DFT (r2SCAN) predicts that Zr2Co2In in P4/mbm has a site magnetic moment (max.) of 1.40 Bohr magnetons, a magnetization of 0.00 T, an abs((N_↑ − N_↓)/(N_↑ + N_↓)) at E$_{F}$ of 0.00 % and an energy change from FM to the most stable non-FM ordering of -32 meV per magnetic atom.
hybrid DFT (HSE06) predicts that Zn$_{23}$Be$_{9}$O$_{32}$ in P$\bar{4}$ (no spin) has a ρ of 5.33 g/cm^3.
r²SCAN+U gives alpha-Cu(IO$_{3}$)$_{2}$ a mean atomic volume of 15 A^3/atom.
r²SCAN+U+rVV10 gives CuMn$_{2}$O$_{5}$ in C2/c a site magnetic moment (max.) of 2.59 Bohr magnetons, a magnetization of 0.75 T and an energy change from FM to the most stable non-FM ordering of -40 meV per magnetic atom.
DFT (r2SCAN) predicts that Mo$_{16}$Ni$_{31}$Sb in Fmm2 has a shear modulus of 94 GPa and a Young's modulus E of 251 GPa.
DFT (r2SCAN) predicts that a neutral Ba vacancy in Ba2ScPt7As3 in I-4m2 (Ba-rich) has a defect formation energy of 3.8 eV.
r²SCAN, against HSE06's band edges gives cobalt replacing gallium in ordered In$_{0.25}$Ga$_{0.75}$N in Cm a donor level below the CBM of 1.58 eV, an acceptor CTL w.r.t. VBM of 1.70 eV and an energy separation between the deepest defect level and the nearest band edge of 0.60 eV.
DFT (r2SCAN) gives a (110)-oriented rutile GeO$_{2}$ surface in P4$_{2}$/mnm a semilocal ionisation potential IP = E$_{vac}$ − E$_{V}$ of 8.44 eV and an electron affinity (semilocal DFT) of 5.93 eV.
r²SCAN+rVV10 gives CIPS (CuInP$_{2}$S$_{6}$) a calculated band-gap energy of 1.9 eV.
DFT (r2SCAN) predicts that K2NiF4-type Ca2SiO4 in I4/mmm has a mean atomic volume of 11 A^3/atom. As measured, Ca2SiO4 (P21/c) has a volume of 12.32 Å³/atom (diffraction).
DFT (r2SCAN) gives NbGe in Cmcm a shear modulus of 53 GPa and a Young's modulus E of 144 GPa.
r²SCAN+rVV10 predicts that K$_{3}$Bi$_{2}$I$_{6}$Br$_{3}$ in P2$_{1}$/c has a mean atomic volume of 40 A^3/atom.
DFT (r2SCAN) gives NiCu15 in P-6m2 a ρ of 9.23 g/cm^3, an energy above the convex hull of competing phases of 16 meV/atom, an atomisation energy per atom of 3.93 eV/atom and a DOS(E$_{F}$) of 0.37 per eV per atom.
DFT (r2SCAN) predicts that a (10$\bar{1}$3)-oriented Zr$_{2}$NiAs$_{2}$ surface in P6$_{3}$/mmc (no spin) has a workfunction of 4.1 eV.
DFT (r2SCAN) gives Ti$_{2}$ZnN in R$\bar{3}$m a Wulff-averaged surface energy of 1.75 J/m^2, a surface area fraction of the dominant form on the equilibrium crystal shape of 76 %, an ECS flatness of 1, an elongation of the equilibrium morphology of 1.04, a particle sphericity from the Wulff construction of 0.87 and a formation energy of a 5 nm nanoparticle of -0.942 eV/atom.
DFT (r2SCAN) predicts that Ca2Rh3Si5 in Ibam has a calculated band-gap energy of 0.0 eV.